Computed values

Measurements on NdB6 (Pm-3m) find a formation enthalpy of -327 kJ/mol (at 298 K). According to r2SCAN0, neodymium hexaboride (NdB6) (Pm-3m, cubic) has a formation energy of -0.57 eV/atom.

According to r2SCAN+D3, Eu3Sb4S9 (Pnma, orthorhombic) has a magnetic moment of 1.29 μB/atom.